NiMoF6 in R-3, #148 / MGGAC (remark: doubtful) / harmonic mean of the directional hole effective masses 7.984 m_0
GaAl3N4 in R-3m, +1.5% uniaxial strain along [1-100] / DFT-HSE06 / computed energy band gap 4.37 eV [experimental value: Al0.75Ga0.25N (alloy, wurtzite, P63mc): band gap 5.25 eV (film, 300 K, deep-UV photoluminescence)]
SrPH in R3m / WC / average volume per atom 20.0 Å^3/atom
Sr2YScPt4Zn2 in C222, #21 / AM05 / D(E) averaged from about 0.4 eV below to about 0.4 eV above EF 0.516 states/eV per atom / mixing energy relative to SrScPt2Zn and SrYPt2Zn in the I-4m2 structure 1.206 meV atom⁻¹
rhombohedral KNbO3 / DFT (LDA) / enthalpy of formation -2.94 eV per atom [experimental value: KNbO3 (orthorhombic perovskite, Amm2): formation enthalpy -1336 kJ/mol, or -2.769 eV/atom (powder, 298 K, oxide melt solution calorimetry with thermochemical cycle)]
CuHg2GaSe2S2 in P1, #1 / PET-OMAD-S (machine-learned potential) / bulk modulus B0 63 GPa
Hg2Cd2Se2TeS in P1, #1 / PET-OMat-S+D3(BJ) (machine-learned potential) / enthalpy of formation -0.33 eV per atom
Sn3SiGe4 in Pmm2, at 6 GPa / DFT-r2SCAN / a-axis lattice constant 4.088 Å / b-axis lattice constant 4.124 Å / lattice parameter c 11.71 Å / ρ_calc 5.673 g/cm^3 / average nearest-neighbor distance ⟨dNN⟩ 2.485 Å / shortest center-to-vertex distance in the Si coordination polyhedron 2.408 Å
Cd4Se2STe in Pm, #6 / DFT-PBEsol (remark: doubtful: the gap is so narrow that the bands may be inverted) / harmonic mean of the directional hole effective masses 0.127 m_0
BaSrSe2O6 in R-3, #148 / HISS / Debye characteristic temperature from elastic data 278.3 K
ZrTiNbAu in Cmm2, #35 / OFR2 / D(E) averaged from about 0.4 eV below to about 0.4 eV above EF 1.068 states/eV per atom
Y2AgAuTe in P-6m2 / DFT-r2SCAN / enthalpy of formation -0.89 eV per atom